DFT results

With rigid-ion Morse (force field), we obtain for Li2O [Fm-3m, No. 225] ([001] axis strained uniaxially by +1.5%) (remark: without LO-TO splitting) a highest zone-center phonon of 561 cm⁻¹. As measured, unstrained Li2O (antifluorite, Fm-3m) has a highest zone-centre phonon of 520 cm⁻¹ (powder, Raman spectroscopy). Calculations on MgCd2CuO4 [R3m] with r2SCAN yield a formation energy of -1.4 eV per atom. Calculations on LaPbO [P4/nmm, No. 129] with rev-vdW-DF2 (remark: doubtful) yield a density of states within about 0.4 eV of the Fermi level of 0.308 states/eV per atom. With PBEsol, we obtain for Ta4Rh3Au5 [Cm] a longitudinal speed of sound in a polycrystal of 4.266 km/s, a transverse speed of sound in a polycrystal of 1.959 km/s and an elastic Debye temperature of 260.1 K. With HSE06, we obtain for KClF6 [R-3] (+2.25% uniaxial strain along [11-20]) a theoretical smallest direct gap of 4.446 eV. With PET-OMAD-S (machine-learned potential), we obtain for ordered SnSi1.5Ge0.5C2 [R3m, No. 160] (at 6 gigapascals) a volume of 14 Å³ per atom. Calculations on Cu2CdPbSe2Te2 [Fmm2, No. 42] (at 2 gigapascals) with LDA (remark: without LO-TO splitting) yield a highest zone-center phonon of 220 cm⁻¹. With r2SCAN, we obtain for Sr4AsP11 [P1] (on the lattice of Ba4AsP11) a lowest optical phonon at the zone centre (negative if imaginary) of 46.90 cm⁻¹. With LDA, we obtain for PbSnS2 [Amm2] a theoretical band gap of 0.4 eV. When PbSnS2 (Pnma) is measured, the optical gap is 1.05 eV. With r2SCAN, we obtain for In5NAs3Sb [R3m, No. 160] (at 0.5 gigapascals) a lowest optical phonon at the zone centre (negative if imaginary) of 27.65 cm⁻¹. With r2SCAN-L, we obtain for ordered Sc0.6In0.4N [C2/m, No. 12] a volume of 12 Å³ per atom. With optB88-vdW, we obtain for LaYMo2N6 [Amm2, No. 38] (-2.25% (010) biaxial strain, out-of-plane dimension fixed) a theoretical smallest direct gap of 0.864 eV.